Calculated properties

Q: What does DFT-PBEsol give for TaTiAl2 (P4/mmm, no. 123) (superlattice period 1 + 1)?
A: The phonon contribution to the basal-plane electrical resistivity at 300 K is 15.82 μΩ-cm, the phonon-limited resistivity along the c axis at 300 K is 16.89 μΩ-cm, the λ_ep is 0.383 and the electronic MFP λ_e (T = 300 K) is 6.931 nm.

Q: What does DFT-PBEsol give for CV2 (P-3m1)?
A: The phonon contribution to the basal-plane electrical resistivity at 300 K is 29.39 μΩ-cm, the phonon-limited resistivity along the c axis at 300 K is 25.77 μΩ-cm, the λ_ep is 0.159 and the electronic MFP λ_e (T = 300 K) is 9.380 nm.

Q: What does DFT-PBEsol give for ordered Hf0.5Zr0.5C (P4/nmm, no. 129)?
A: The phonon contribution to the basal-plane electrical resistivity at 300 K is 16.69 μΩ-cm, the phonon-limited resistivity along the c axis at 300 K is 15.68 μΩ-cm, the λ_ep is 0.173 and the electronic MFP λ_e (T = 300 K) is 22.41 nm.

As measured, Ti2AlC (P63/mmc) has a resistivity of 23 μΩ cm (300 K) and a resistivity of 36 μΩ cm (211 MAX phase, 300 K).
Task: estimate the DFT-r2SCAN result for Ti2AlC MAX phase.
Answer: phonon contribution to the basal-plane electrical resistivity at 300 K 8.395 μΩ-cm, phonon-limited resistivity along the c axis at 300 K 32.37 μΩ-cm, λ_ep 0.162 and electronic MFP λ_e (T = 300 K) 15.68 nm

Task: estimate the DFT-r2SCAN result for ordered W0.25Mo0.75 (P4/mmm, no. 123).
Answer: phonon contribution to the basal-plane electrical resistivity at 300 K 6.302 μΩ-cm, phonon-limited resistivity along the c axis at 300 K 6.687 μΩ-cm, λ_ep 0.370 and electronic MFP λ_e (T = 300 K) 13.13 nm

As measured, Sc (P63/mmc) has a resistivity of 70.9 μΩ cm (in the basal plane, 295 K, handbook value) and a resistivity of 26.9 μΩ cm (α, single crystal, along c, 298 K).
Q: What does DFT-PBEsol give for hcp scandium?
A: The phonon contribution to the basal-plane electrical resistivity at 300 K is 62.75 μΩ-cm, the phonon-limited resistivity along the c axis at 300 K is 24.79 μΩ-cm, the λ_ep is 0.504 and the electronic MFP λ_e (T = 300 K) is 2.270 nm.

Q: What does DFT-r2SCAN give for CoRuAl2 (P4/mmm, no. 123) (superlattice period 1 + 1)?
A: The phonon contribution to the basal-plane electrical resistivity at 300 K is 7.561 μΩ-cm, the phonon-limited resistivity along the c axis at 300 K is 5.614 μΩ-cm, the λ_ep is 0.204 and the electronic MFP λ_e (T = 300 K) is 18.74 nm.

Task: estimate the DFT-PBEsol result for LaPt2B2C (lanthanum platinum borocarbide) (I4/mmm, no. 139).
Answer: phonon contribution to the basal-plane electrical resistivity at 300 K 28.15 μΩ-cm, phonon-limited resistivity along the c axis at 300 K 25.28 μΩ-cm, λ_ep 0.696 and electronic MFP λ_e (T = 300 K) 5.681 nm

Q: What does DFT-PBEsol give for Pt2Ga3 (P-3m1, no. 164)?
A: The phonon contribution to the basal-plane electrical resistivity at 300 K is 12.99 μΩ-cm, the phonon-limited resistivity along the c axis at 300 K is 26.54 μΩ-cm, the λ_ep is 0.361 and the electronic MFP λ_e (T = 300 K) is 11.61 nm.

Measurements on unstrained Ag (Fm-3m) find a resistivity of 1.62 μΩ cm (bulk) and an electron–phonon coupling constant of 0.11 (tunnelling). Measurements on unstrained Ag (fcc, Fm-3m) find a resistivity of 1.6 μΩ cm (293 K).
Task: estimate the DFT-r2SCAN result for Ag (silver) (-3% (001) biaxial strain).
Answer: phonon contribution to the basal-plane electrical resistivity at 300 K 1.671 μΩ-cm, phonon-limited resistivity along the c axis at 300 K 1.731 μΩ-cm, λ_ep 0.136 and electronic MFP λ_e (T = 300 K) 51.57 nm

Task: estimate the DFT-r2SCAN result for D022 niobium trialuminide (I4/mmm, no. 139) (at 5 GPa) (remark: doubtful).
Answer: phonon contribution to the basal-plane electrical resistivity at 300 K 18.77 μΩ-cm, phonon-limited resistivity along the c axis at 300 K 17.47 μΩ-cm, λ_ep 0.061 and electronic MFP λ_e (T = 300 K) 56.77 nm

In the lab, unstrained PtCu3 (Pm-3m) shows a resistivity of 2.7 μΩ cm (298 K, ordered, phonon part only). In the lab, unstrained PtCu3 (ordered L1_2, Pm-3m) shows a resistivity of 2.7 μΩ cm (298 K, phonon part only, residual resistivity subtracted).
Task: estimate the DFT-PBEsol result for L12 PtCu3 (+0.75% (111) biaxial strain) (remark: doubtful).
Answer: phonon contribution to the basal-plane electrical resistivity at 300 K 3.494 μΩ-cm, phonon-limited resistivity along the c axis at 300 K 3.239 μΩ-cm, λ_ep 0.121 and electronic MFP λ_e (T = 300 K) 28.50 nm